Calculated properties

When EuBaH2I2 [P4mm, tetragonal] is calculated with r2SCAN+rVV10, the total magnetic moment per atom is 0.00 μB per atom.
When CoNi3Se4 [P-43m, cubic] is calculated with r²SCAN, the total magnetic moment per atom is 0.19 μB per atom.
We ran r²SCAN on AmK2F7 [C2/c, monoclinic] and found that its total magnetic moment per atom is 0.40 μB per atom.
We ran r2SCAN+U on CrCoLa2O6 [R-3, rhombohedral] and found that its total magnetic moment per atom is 0.30 μB per atom.
When NpCeBa2O6 [Fm-3m, cubic] is calculated with r2SCAN+U, the total magnetic moment per atom is 0.30 μB per atom.
When Ir2RuCo2 [C2/m, monoclinic] is calculated with r²SCAN, the total magnetic moment per atom is 0.00 μB per atom.
We ran r2SCAN+rVV10 on C8H34Co4N4O18P6 [P-1, triclinic] and found that its total magnetic moment per atom is 0.00 μB per atom.
We ran r2SCAN+rVV10 on IrTlCl6 [R-3m, rhombohedral] and found that its total magnetic moment per atom is 0.00 μB per atom.
We ran r²SCAN on IrNbTi4 [C2/m, monoclinic] and found that its total magnetic moment per atom is 0.00 μB per atom.
We ran r²SCAN on AuMnLa2N [P4/mmm, tetragonal] and found that its total magnetic moment per atom is 0.00 μB per atom.
We ran r²SCAN on MnNbB3 [Cmcm, orthorhombic] and found that its total magnetic moment per atom is 0.00 μB per atom.
We ran r²SCAN on SrPu(PO4)2 [C2/m] and found that its total magnetic moment per atom is 0.33 μB per atom.
We ran r2SCAN+rVV10 on Tl2BaNbCl8 [P2/m] and found that its total magnetic moment per atom is 0.00 μB per atom.
When Rh3Ca2O8 [C2/m, monoclinic] is calculated with r²SCAN, the total magnetic moment per atom is 0.00 μB per atom.
We ran r²SCAN on PtNiCoFe [Pmmm, orthorhombic] and found that its total magnetic moment per atom is 1.51 μB per atom. Experimentally, Fe0.25Co0.25Ni0.25Pt0.25 (alloy, Fm-3m) has a saturation moment per atom of 1.464 μB (magnetization isotherm at 50 K).
When Zn2Mn3O8 [P63mc] is calculated with r2SCAN+U, the total magnetic moment per atom is 0.69 μB per atom.
When Cr2RbSe4 [C2/m, monoclinic] is calculated with r2SCAN+rVV10, the total magnetic moment per atom is 0.76 μB per atom.
We ran r2SCAN+U on FeTi4(PO4)6 [P-1] and found that its total magnetic moment per atom is 0.11 μB per atom.
When Co2Ca3O7 [Cc, monoclinic] is calculated with r2SCAN+U, the total magnetic moment per atom is 0.00 μB per atom.
We ran r2SCAN+U on PuCa2TlBr8 [P2/m, monoclinic] and found that its total magnetic moment per atom is 0.42 μB per atom.
We ran r²SCAN on Al3Ru4Fe [P4/mmm, tetragonal] and found that its total magnetic moment per atom is 0.00 μB per atom.
We ran r²SCAN on Ag2OF [Imma, orthorhombic] and found that its total magnetic moment per atom is 0.00 μB per atom.
When PuBi2Tl3S6 [C2/m, monoclinic] is calculated with r2SCAN+rVV10, the total magnetic moment per atom is 0.00 μB per atom.
We ran r2SCAN+rVV10 on ZrPaLiSe4 [Imma, orthorhombic] and found that its total magnetic moment per atom is 0.28 μB per atom.